Calculated properties

Formula	Space group	System	Method	Remark	Result	measured
CdI2	-	two-dimensional (2D) nanosheet, +3% in-plane biaxial strain	LDA	-	lowest optical phonon at the zone centre (negative if imaginary) 53.55 cm⁻¹	-
YSc2N3	No. 71	at the lattice parameters of Sc2InN3	r2SCAN	-	calculated smallest direct gap 0.814 eV	-
wurtzite CdTe	-	(0001) in-plane biaxial strain of +1%	Stillinger-Weber (force field)	without LO-TO splitting	highest zone-center phonon frequency 168 cm⁻¹	unstrained CdTe (F-43m): highest zone-centre phonon = 141 cm⁻¹ (Raman scattering)
K3CsSe6	No. 8	-	PET-MAD-S 1.6 (machine-learned potential)	-	formation energy -0.97 eV per atom	-
SbInSe2Te	-	sheet	HSE06	doubtful	ionization potential 5.37 eV	-
chalcopyrite GaAgSe2	-	-	LDA	-	volume 24.1 Å³ per atom	volume = 24.26 Å³/atom (diffraction)
WZ AlAs	-	-	PW91	-	elastic constant C33 142.7 GPa; elastic constant C44 31.96 GPa; Poisson's ratio (Hill average) 0.259; Vickers hardness (empirical estimate) 5.872 GPa; longitudinal speed of sound in a polycrystal 5.766 km/s; transverse speed of sound in a polycrystal 3.288 km/s	AlAs (F-43m): Poisson's ratio = 0.27, longitudinal speed of sound = 5.7 km/s (approximate, derived from GaAs/AlAs superlattice line frequencies with elastic model, along growth axis, Raman folded acoustic phonons); AlAs (zincblende, F-43m): Vickers hardness = 5 GPa
PtRb2S2	No. 71	ε_[100] = -1.2%, uniaxial	HSE06@PBE	-	calculated smallest direct gap 2.982 eV	-
InScY2N4	No. 119	-	PBEsol	-	elastic Debye temperature 584.9 K	-
MoTa2HfC4	No. 160	-	WC	-	density of states within about 0.2 eV of the Fermi level 0.325 states/eV per atom	-
Ga3InN3Sb	No. 156	(0001) in-plane biaxial strain of -1%	rev-vdW-DF2	-	density of states within about 0.2 eV of the Fermi level 0.141 states/eV per atom; energy relative to the unstrained cell 3.060 meV/atom; mean in-plane stress, positive in tension -2.996 GPa	-
tetragonal SnSrO3	-	-	RPBE	-	calculated band gap 1.11 eV	SnSrO3 (perovskite, Pnma): optical gap = 4.06 eV
TiAl	P4/nmm	-0.5% uniaxial strain along [100]	vdW-DF-cx	-	calculated band gap 0.00 eV	unstrained TiAl (phase not stated): band gap = 0 eV (metallic, no gap)
Sb2OS2	-	sheet, +4.8% uniaxial strain in its plane, at right angles to a shortest lattice vector	LAK	-	electron affinity 3.12 eV	-
HgZnS2	P3m1	-1.2% biaxial strain in the (0001) plane	PBEsol	-	energy relative to the unstrained cell 2.295 meV/atom; mean in-plane stress, positive in tension -1.291 GPa	-
WPN3	No. 38	-	PBEsol	-	lattice constant a 2.755 Å; lattice constant b 5.340 Å; lattice constant c 9.056 Å; density 6.402 g/cm³; mean distance to the nearest neighbour 1.710 Å; shortest distance from W to its first shell of neighbours 2.013 Å	-
ZrTiO4	I-4m2	+3% uniaxial strain along [001]	rigid-ion Morse (force field)	-	volume 13.1 Å³ per atom	-
NaCuLu2O4	I-4m2	-	AM05	-	volume 12.6 Å³ per atom	-
SnGeN2	No. 122	at 4 GPa	PBEsol	-	density of states within about 0.2 eV of the Fermi level 0.023 states/eV per atom	-
SnHfCl8	No. 3	-	PBE+D3(BJ)	-	formation energy -1.50 eV per atom	-
AsNbO4	No. 31	-	PBE	-	density 3.742 g/cm³; mean distance to the nearest neighbour 1.842 Å; lattice constant a 3.985 Å; lattice constant b 7.606 Å; lattice constant c 6.789 Å; mean distance from the As site to its 5 nearest neighbours 2.173 Å	-
GaB3N2P2	P3m1	-	HSE06@PBE	-	calculated band gap 1.48 eV	-
InAl3P2As2	Pmm2	-	HSE06@PBE	-	calculated smallest direct gap 2.018 eV	-
NiPd2Co2Fe5	No. 38	-	PBEsol	-	density of states within about 0.2 eV of the Fermi level 0.844 states/eV per atom; spin polarisation near the Fermi level -63.26 %; largest spin moment on one atom 2.780 μB	-